Computed values

cubic perovskite barium metatitanate, uniaxial [111] strain of +3% by PBEsol -> volume 12.8 Å³ per atom [experiment: unstrained BaTiO3 (Pm-3m): volume = 12.89 Å³/atom (diffraction)]